Simulation summary

[GW (G₀W₀@PBE)] Ba2SnTiO6 (Amm2, orthorhombic), -0.5% biaxial strain in the (001) plane: calculated smallest direct gap = 4.255 eV
[DFT-PBE] ordered AlP0.5As0.5 (R3m, rhombohedral), +0.75% uniaxial strain along [11-20]: volume = 22.2 Å³ per atom
[DFT-PBEsol] PdTe2 (Pbca, orthorhombic), at 1 GPa: volume = 23.4 Å³ per atom [measured: PdTe2 (P-3m1) at ambient pressure: volume 23.90 Å³/atom (113 K, diffraction)]
[DFT-PBE] BeO (F-43m), -0.8% biaxial strain in the (111) plane: calculated smallest direct gap = 7.483 eV [measured: unstrained BeO (P63mc): band gap 10.4 eV]
[DFT-r2SCAN] Ag5In4Sn (Cm), +2% biaxial strain in the (010) plane: volume = 22.1 Å³ per atom
[DFT-PBEsol] CoAl (R-3m), -1.5% uniaxial strain along [11-20]: volume = 11.9 Å³ per atom
[PBE+U] NaPCrO4 (R-3, rhombohedral): energy of formation = -2.38 eV per atom
[MACE-MPA-0 (machine-learned potential)] GePb9 (R3m, rhombohedral): elastic constant C44 = 4.26 GPa
[revTPSS] 15R-SiC, +2.4% biaxial strain in the (0001) plane: volume = 10.8 Å³ per atom [measured: unstrained SiC (P3m1): volume 10.35 Å³/atom (diffraction)]
[DFT-PBEsol] Ag2MnGeTe4 (I-42m) (remark: not the ground state): density = 7.219 g/cm³, mean distance to the nearest neighbour = 2.803 Å, lattice constant a = 7.790 Å, lattice constant c = 6.473 Å, mean distance from the Mn site to its 4 nearest neighbours = 2.672 Å
[DFT-PBEsol] Co4NiSi10 (Immm, orthorhombic), +0.8% biaxial strain in the (001) plane: density of states within about 0.4 eV of the Fermi level = 0.299 states/eV per atom, energy relative to the unstrained cell = 1.360 meV/atom, mean in-plane stress, positive in tension = 2.285 GPa
[WC] GaAl5P3As3 (P3m1, trigonal), at 4 GPa: calculated smallest direct gap = 1.658 eV
[DFT-PBEsol] Ti3W2Al11 (P4mm, tetragonal), -2.4% uniaxial strain along [110]: calculated band gap = 0.00 eV
[EAM (force field)] ordered TaW0.5Mo1.5 (Amm2, orthorhombic), +2.25% shear strain between [001] and [100]: energy relative to the unstrained cell = 2.823 meV/atom, shear stress = 2.459 GPa
[DFT-PBE] YAl2N3 (P3m1, trigonal): density = 3.922 g/cm³, mean distance to the nearest neighbour = 1.960 Å, lattice constant a = 3.296 Å, lattice constant c = 8.321 Å, mean distance from the Y site to its 4 nearest neighbours = 2.196 Å
[WC] MnFePtPd (Pmmm, orthorhombic), on the lattice of MnFePtNi: net moment = 1.64 μB per atom
[SevenNet-0 (machine-learned potential)] IrCoNi2Si8 (Cm): lowest optical phonon at the zone centre (negative if imaginary) = 26.78 cm⁻¹
[DFT-PBE] Cs2ZrWCl6 (P-3m1, trigonal): density = 4.270 g/cm³, mean distance to the nearest neighbour = 2.765 Å, lattice constant a = 7.936 Å, lattice constant c = 5.373 Å, mean distance from the Zr site to its 8 nearest neighbours = 2.652 Å
[PBE+U] Gd2Mn12Co5 (R-3m, rhombohedral): energy of formation = 0.04 eV per atom
[DFT (LDA)] HfPtSe2Te2, isolated sheet, +0.75% biaxial strain in its plane: calculated smallest direct gap = 0.644 eV
[DFT-PBEsol] β-Si3N4 (P63/m), started as P63: energy relative to the I-43d structure = -83.99 meV/atom
[DFT-PBE] gray antimony (Sb), at 3 GPa (remark: doubtful: the k-mesh, or the interpolation on it, may be too coarse): resistivity times mean free path, ρλ (along c) = 98.37 10⁻¹⁶ Ω m²
[DFT (LDA)] CdMnSSe (R3m, rhombohedral) (remark: not the ground state; doubtful: it includes the strain energy of another functional's geometry): energy of formation = -0.28 eV per atom
[SevenNet-0 (machine-learned potential)] Sn6O (P-31m, trigonal), at 8 GPa: volume = 21.2 Å³ per atom
[DFT (LDA)] Ti3CN2 (P-3m1), +1.5% biaxial strain in the (0001) plane, other dimensions held: density of states within about 0.2 eV of the Fermi level = 0.387 states/eV per atom, energy relative to the unstrained cell = 8.989 meV/atom, mean in-plane stress, positive in tension = 10.47 GPa
[MACE-MPA-0 (machine-learned potential)] HfSnSiGeO8 (Cm, monoclinic): energy of formation = -2.42 eV per atom
[DFT (LDA)] Bi2Te2Se, isolated sheet: hole mass (harmonic mean over directions) = 0.496 m_e
[rev-vdW-DF2] ordered SnS0.5Se0.25Te0.25 (Pm, monoclinic), -1% biaxial strain in the (001) plane: volume = 27.2 Å³ per atom
[DFT-PBE] ordered In0.25Ga0.25Al0.5Sb (Pm, monoclinic): mean distance from the Sb site to its 4 nearest neighbours = 2.741 Å
[rev-vdW-DF2] GeGa4Te7 (P-3m1, trigonal): volume = 26.6 Å³ per atom
[DFT-PBE] KCuMoN2 (P-4m2), -1.5% uniaxial strain along [100]: lattice constant c = 6.273 Å, density = 4.516 g/cm³, mean distance to the nearest neighbour = 2.198 Å, shortest distance from Cu to its first shell of neighbours = 2.037 Å, longest distance from Cu to its first shell of neighbours = 2.061 Å, mean transverse strain = 0.443 %
[PET-OMat-S+D3(BJ) (machine-learned potential)] Bi2TiWO8 (C2, monoclinic), +2.4% uniaxial strain along [010]: volume = 13.1 Å³ per atom